## zirconium diselenide, atomically thin sheet
DFT (PBEsol) results
CBM depth below vacuum: 5.20 eV

## Ge$_2$ZrTiO$_6$ in Pmm2
DFT (PBEsol) results
cell volume per atom: 13.1 Å³ per atom

## GeSi3O8 in P-4, +2.4% biaxial strain in the (001) plane
rigid-ion Morse (force field) results
remark: doubtful
strain energy per atom: 7.512 meV atom⁻¹
⟨σ$_∥$⟩ (tension positive): 2.736 GPa

## HfZrNb2O8 in Pmm2
DFT (PBE) results
lattice constant a: 3.577 Å
b-axis lattice constant: 3.588 Å
c lattice constant: 10.36 Å
calculated density: 7.285 g/cm^3
average distance from each atom to its closest neighbor: 2.051 Å
shortest bond length from Nb to its first coordination sphere: 2.037 Å

## silicon carbide in P3m1
DFT (PBE) results
lattice constant a: 3.101 Å
c lattice constant: 12.69 Å
calculated density: 3.151 g/cm^3
average distance from each atom to its closest neighbor: 1.899 Å
experimental value: SiC (hexagonal, P63mc): density 3.2 g/cm³ (300 K)

## NaCuS in P4/nmm, +3% biaxial strain in the (001) plane
DFT-LDA results
remark: without LO-TO splitting
top zone-centre optical mode: 279 cm⁻¹

## Al3TaO7 in Cmmm
DFT (PBEsol) results
remark: doubtful: it includes the strain energy of another functional's geometry
enthalpy of formation: -2.47 eV per atom

## TiSnS4 in Imma, +1% uniaxial strain along [100]
DFT (PBE) results
strain energy per atom: 0.506 meV atom⁻¹
σ (uniaxial, tension positive): 0.799 GPa

## In3AlN4 in C2/m, +2% uniaxial strain along [010], other dimensions held
DFT (PBE) results
average distance from each atom to its closest neighbor: 2.208 Å
shortest bond length from In to its first coordination sphere: 2.272 Å
maximum first-shell In–neighbour separation r$_{max}$: 2.466 Å

## Nb$_4$CN$_3$ in Cmmm
BLYP results
density of electronic states g(E) within roughly 0.2 eV on either side of the Fermi level: 0.413 states/eV per atom

## ScInN$_2$ in P4/mmm, -0.75% uniaxial strain along [001]
optB88-vdW results
remark: doubtful: the gap is so narrow that the bands may be inverted
directionally averaged hole effective mass (harmonic mean): 0.600 m_0

## YNbSe$_6$, atomically thin sheet
DFT (PBEsol) results
density of electronic states g(E) within roughly 0.2 eV on either side of the Fermi level: 0.262 states/eV per atom

## TiSi$_2$O$_6$ in C2
DFT (PBEsol) results
average of the 4 shortest interatomic distances from the Ti site: 1.801 Å

## PbZnSe$_2$ in R$\bar{3}$m
SevenNet-l3i5 (machine-learned potential) results
cell volume per atom: 24.2 Å³ per atom

## Sn$_2$GeSi$_7$ in R3m, +1.5% biaxial strain in the (0001) plane
r2SCAN meta-GGA results
lattice constant a: 4.080 Å
c lattice constant: 49.10 Å
calculated density: 3.565 g/cm^3
average distance from each atom to its closest neighbor: 2.411 Å
shortest bond length from Ge to its first coordination sphere: 2.471 Å
maximum first-shell Ge–neighbour separation r$_{max}$: 2.649 Å

## SiGe in P3m1
WC results
cell volume per atom: 21.3 Å³ per atom

## LaLuSc2O6 in P-3m1
SevenNet-0 (machine-learned potential) results
isotropic shear modulus μ (Hill approximation): 59.07 GPa
E$_{VRH}$: 156.7 GPa
second-order elastic constant C$_{11}$: 227.0 GPa
second-order elastic constant C$_{12}$: 124.3 GPa
second-order elastic constant C$_{13}$: 112.1 GPa
second-order elastic constant C$_{33}$: 208.3 GPa

## InScO$_3$ in P6$_3$/mmc, on the lattice of InGaO3
DFT (PBE) results
calculated E$_g$^dir: 3.061 eV

## TiAl2 in Cmmm, +2.4% uniaxial strain along [100]
PW91 results
calculated VBM–CBM gap: 0.00 eV

## monoclinic HfTiCo3GeSi3 in Pm, +6.75% shear strain between [010] and [001]
LAK results
density of electronic states g(E) within roughly 0.2 eV on either side of the Fermi level: 0.595 states/eV per atom

## Ruddlesden–Popper Sr3V2O7 in I4/mmm
r2SCAN meta-GGA results
net spin moment: 0.00 μB per atom

## silica in P6$_3$22, -1.5% biaxial strain in the (11-20) plane
Tersoff (force field) results
strain energy per atom: -2.218 meV atom⁻¹
⟨σ$_∥$⟩ (tension positive): -0.598 GPa

## Cu7GeSi in P3m1
DFT (PBE) results
calculated density: 8.079 g/cm^3
average distance from each atom to its closest neighbor: 2.478 Å
lattice constant a: 4.121 Å
c lattice constant: 7.625 Å
average of the 14 shortest interatomic distances from the Cu site: 2.697 Å

## Li$_2$SnN$_2$ in P$\bar{3}$m1, +1.5% uniaxial strain along [0001], other dimensions held
HSE06@PBE results
calculated E$_g$^dir: 3.220 eV

## NbP in P-6m2
DFT (PBEsol) results
calculated density: 6.601 g/cm^3
average distance from each atom to its closest neighbor: 2.524 Å
lattice constant a: 3.292 Å
c lattice constant: 3.320 Å
average of the 6 shortest interatomic distances from the P site: 2.524 Å
experimental value: NbP (tetragonal, I41md): density 6.5 g/cm³ (298 K)

## HfZrSi$_2$O$_8$ in P2
DFT (PBE) results
cell volume per atom: 11.5 Å³ per atom

## BaSrO$_2$ in P4/mmm, at 3 GPa
r2SCAN meta-GGA results
calculated VBM–CBM gap: 2.50 eV

## WMoS4 in P-6m2, +4.5% biaxial strain in the (0001) plane
PET-OMAD-S+D3(BJ) (machine-learned potential) results
strain energy per atom: 59.08 meV atom⁻¹
⟨σ$_∥$⟩ (tension positive): 11.95 GPa

## FePt2Ni in Pmmm, +2.4% uniaxial strain along [001]
DFT (PBEsol) results
cell volume per atom: 13.2 Å³ per atom

## Y$_2$Se$_2$HI in Pmm2, +3% biaxial strain in the (010) plane
HSE06@PBE results
calculated E$_g$^dir: 1.357 eV

## MoAsBr in P-6m2
rev-vdW-DF2 results
density of electronic states g(E) within roughly 0.2 eV on either side of the Fermi level: 0.942 states/eV per atom

## 2H-aluminum nitride
DFT (PBEsol) results
remark: without LO-TO splitting
top zone-centre optical mode: 716 cm⁻¹
experimental value: AlN (F-43m): highest zone-centre phonon 646 cm⁻¹ (film, infrared spectroscopic ellipsometry)